rock salt NiO, at 5 GPa; PBE (remark: doubtful; without LO-TO splitting); maximum zone-center phonon frequency (no LO-TO splitting): 358 1/cm [measured: NiO (Fm-3m): highest zone-centre phonon = 399 cm⁻¹ (at room temperature, by infrared reflectivity, on a single crystal)]
tetragonal Mn2Sb [P4/nmm, #129]; PW91 (remark: not the ground state); electronic density of states near the Fermi level (within about 0.2 eV): 0.932 states/eV per atom; electron spin polarization in an energy window around EF: -43.84 %; maximum spin magnetic moment on a single atom: 3.241 Bohr magnetons [measured: ordered moment = 2.13 μB (Cu2Sb type, for Mn, M(I) site)]